First-principles data

* CsHSO4 (space group P21/c), -1.5% biaxial strain in the (100) plane: HSE06@PBE calculated band-gap energy 7.24 eV
* berndtite (SnS2) (space group No. 164), -2.4% biaxial strain in the (0001) plane, other dimensions held: GW (G₀W₀@PBE) calculated band-gap energy 2.14 eV [experiment: unstrained SnS2 (berndtite, P-3m1): band gap 2.1 eV]
* CdSO4 (space group No. 63), on the lattice of MgSO4: GGA-PBEsol calculated band-gap energy 3.81 eV
* NaLaTi2O6 (space group No. 121), +2.4% biaxial strain in the (100) plane: rSCAN calculated band-gap energy 2.24 eV
* ScTeCl, 2D form, +3% biaxial strain in its plane: HSEsol calculated band-gap energy 1.99 eV
* ScGaN2 (space group No. 166): DFT-LDA calculated band-gap energy 1.35 eV
* Y4PTe3 (space group No. 221): GGA-PBE calculated band-gap energy 0.00 eV
* SnCdO2 (space group No. 99): HSE06@PBE calculated band-gap energy 1.12 eV
* ScTaN2F2 (space group No. 115), on the lattice of YTaN2F2: GW (G₀W₀@PBE) calculated band-gap energy 3.64 eV
* ZrPt3Si3Ge (space group Pm), at 4 GPa: DFT-LDA calculated band-gap energy 0.00 eV
* CdHgTe2 (space group No. 26), +1.2% uniaxial strain along [100]: GGA-PBEsol calculated band-gap energy 0.00 eV
* Hf2SnS3Se3, sheet, +1.5% biaxial strain in its plane: HSE06@PBE calculated band-gap energy 1.35 eV
* TiSiO4 (space group Cmmm): PW91+U calculated band-gap energy 1.46 eV
* HfGeO4 (space group No. 115): PBE0 calculated band-gap energy 3.15 eV
* BAl2AsSb2 (space group No. 156): AM05 (remark: doubtful: the gap is so narrow that the bands may be crossed or inverted) calculated band-gap energy 0.09 eV
* Al2SeS (space group No. 164), on the lattice of Ga2SeS: PBE0@PBE calculated band-gap energy 2.40 eV
* B2 PdLi, +2% biaxial strain in the (001) plane: r2SCAN meta-GGA calculated band-gap energy 0.00 eV
* Sc2GaAlO6 (space group P-6m2): GW (G₀W₀@PBE) calculated band-gap energy 5.15 eV
* SnZn2O3 (space group No. 186): GGA-PBE calculated band-gap energy 0.34 eV
* Au2S (space group No. 224): HSE06 hybrid DFT calculated band-gap energy 2.93 eV
* Ta2NbN3 (space group No. 44), -1.2% biaxial strain in the (001) plane: r2SCAN meta-GGA calculated band-gap energy 0.00 eV
* HgMgSe2 (space group No. 156): GGA-PBE calculated band-gap energy 0.00 eV
* ScAl3O6 (space group Cm), +2.4% biaxial strain in the (100) plane: GGA-PBEsol calculated band-gap energy 4.07 eV
* Ag2LiScCl6 (space group Fm-3m), at 6 GPa: HSE06 hybrid DFT calculated band-gap energy 3.05 eV
* SnSeTe (space group No. 156), -1% biaxial strain in the (0001) plane: DFT-LDA calculated band-gap energy 0.00 eV
* PbSc2TiO6 (space group No. 155), at 9 GPa: DFT-LDA calculated band-gap energy 1.25 eV
* KI (space group Pm-3m): GW (G₀W₀@LDA) calculated band-gap energy 5.09 eV [experiment: KI (Fm-3m): optical gap 5.8 eV (lowest absorption peak)]
* Ga2AlSb3 (space group No. 44): GGA-PBE calculated band-gap energy 0.19 eV
* NbSiCSn (space group Pmm2): vdW-DF-cx calculated band-gap energy 0.00 eV
* Cd5SSe2Te2 (space group No. 44): DFT-LDA calculated band-gap energy 0.00 eV
* K2SeBr6 (space group No. 225): HSE06@PBE calculated band-gap energy 2.23 eV
* SbAgSn2Al2 (space group No. 187): LAK calculated band-gap energy 0.00 eV